Simulation summary

formula; symmetry; system; functional; remark; result; experiment
perovskite YVO3; Pnma; starting from the orthorhombic Pnma phase; PBEsol; -; V/N 10.9 Å³/atom; volume = 11.14 Å³/atom (diffraction)
Cd2SSe; R3m; -; HSE06@PBE; -; calculated band gap 1.39 eV; -
InGaS2; P-6m2; uniaxially strained by +1.5% along [0001]; PBE+D3(BJ); -; min. optical phonon freq. at Γ (imag. as negative) 24.08 cm-1; -
Zn5SSe2Te2; R3m; uniaxially strained by +1.2% along [11-20]; PBE+D3(BJ); -; electron effective mass m* 0.08 m_e; -
MgMnTe2; P-3m1; -; PBEsol; not the ground state; largest local spin magnetic moment μ_spin 4.190 μ_B; -
SrAl2SnO6; R32; -; HSE06@PBE; -; calculated E_g (direct) 2.209 eV; -
α-Ti; -; +1.5% (0001) biaxial strain; r²SCAN; without LO-TO splitting; top zone-centre optical mode 183 cm-1; -
Pb2TiTaO6; P4/mmm; +1.6% uniaxial strain along [110]; SCAN; doubtful; magnetic moment per atom 0.07 μB per atom; -
Y3GaN4; P3m1; pressurized to 8 GPa; PBE0@PBE; -; calculated E_g (direct) 2.333 eV; -
Ti2CrN3; P-3m1; uniaxially strained by +4.5% along [0001]; SevenNet-0 (machine-learned potential); -; "E(ε) − E(0) 10.67 meV per atom; longitudinal stress in uniaxial tension (+) or compression (−) 7.413 GPa"; -
Al5P4Sb; Imm2; -; GFN1-xTB (tight binding); -; "VRH shear modulus G 34.08 GPa; VRH-averaged elastic modulus E 88.18 GPa; Poisson's ratio (Voigt–Reuss–Hill average) 0.294; empirically predicted hardness H_V 5.146 GPa; polycrystalline P-wave velocity 6.366 km s⁻¹; transverse acoustic velocity v_T in polycrystalline form 3.441 km s⁻¹"; -
LaMnSi2; Cmcm; +2.4% biaxial strain in the (100) plane; LAK; -; magnetic moment per atom 0.84 μB per atom; LaMnSi2 (Cmcm): net moment = 0.45 μB/atom (extrapolated to infinite field, at 4.2 K, by magnetic measurements, on a polycrystal)
Ge5SiN8; I-4; +2% (001) biaxial strain; LAK; -; calculated band gap 2.96 eV; -
Ge3SiC2; P3m1; at 1 GPa; rVV10; -; V/N 15.9 Å³/atom; -
MgCdSe2; R3m; in the unit cell of MgZnSe2; RPBE; -; calculated E_g (direct) 1.669 eV; -
AlB2-type YSi2; -; +2% (0001) biaxial strain; LDA; -; "N(E) within ~0.2 eV of E_F 0.595 states/eV per atom; E(ε) − E(0) 8.709 meV per atom; average in-plane normal stress (+ tensile, − compressive) 3.837 GPa"; -
CaMn2Sb2; P-3m1; pressurized to 2 GPa; PBE; -; largest local spin magnetic moment μ_spin 3.755 μ_B; CaMn2Sb2 (trigonal CaAl2Si2-type, P-3m1) at ambient pressure: ordered moment = 2.8 μB (for Mn, neutron diffraction)
berlinite-type BPO4; -; -; HSE06@PBE; -; calculated E_g (direct) 9.569 eV; -
Zr3S2Se4; P-3m1; in the unit cell of Sn3S2Se4; r²SCAN+D3(BJ); -; "mean NN distance 2.654 Å; average Zr-site bond length (6 nearest neighbors) 2.654 Å"; -
MnWO4; P2/c; -; PBEsol; -; "unit-cell parameter a 4.747 Å; lattice parameter b 5.721 Å; c-axis lattice parameter 4.977 Å; mass per unit volume 7.441 g/cm^3; mean NN distance 1.889 Å; β (conventional cell) 91.15 degrees"; a = 4.823, b = 5.753, c = 4.992 Å (monoclinic wolframite, 1.5 K, diffraction, on the paper's own axes), density = 7.1 g/cm³ (huebnerite)
Pd; -; -; r²SCAN; -; "N(E) within ~0.2 eV of E_F 2.081 states/eV per atom; ⟨v_F⟩ 2.857 10⁵ m/s"; -
TiRuIrAl; P4mm; -; PBEsol; -; "unit-cell parameter a 3.040 Å; c-axis lattice parameter 5.987 Å; mass per unit volume 11.05 g/cm^3; mean NN distance 2.601 Å; distance from aluminum to the closest atom in its first coordination shell 2.605 Å; maximum distance from Al to its first-shell neighbors 3.076 Å"; -
NbTi3O8; Pmm2; +3% (100) biaxial strain; PBEsol; -; V/N 17.9 Å³/atom; -
Sn3GeTe4; R3m; -1.2% (10-10) biaxial strain; GW (G₀W₀@PBE); doubtful: the gap is so narrow that the bands may be crossed or inverted; calculated band gap 0.02 eV; -
Li2SnCl6; Fm-3m; -; PBEsol; doubtful; directionally averaged hole effective mass (harmonic mean) 1.238 m_e; -
Nb3Mo3PtAl; R3; -; PBE; -; formation enthalpy -0.26 eV atom⁻¹; -
SrSc2HfO6; R32; -; LDA; doubtful: it includes the strain energy of another functional's geometry; formation enthalpy -3.58 eV atom⁻¹; -
La2YAl3O9; P-3m1; -; PBE; -; calculated E_g (direct) 3.493 eV; -
Zr10Al3Sb3; P-62m; +1.2% (0001) biaxial strain; AM05; -; N(E) within ~0.4 eV of E_F 0.646 states/eV per atom; -
FePI; Pmn21; -; HSE06; -; calculated E_g (direct) 1.462 eV; -
TiNbC; P3m1; -; PBE; -; "mass per unit volume 6.232 g/cm^3; mean NN distance 2.153 Å; unit-cell parameter a 3.085 Å; c-axis lattice parameter 4.938 Å; average Nb-site bond length (3 nearest neighbors) 2.183 Å"; -
Na3Cd; Fm-3m; -; LDA+SOC; -; "N(E) within ~0.2 eV of E_F 0.435 states/eV per atom; ⟨v_F⟩ 8.281 10⁵ m/s"; -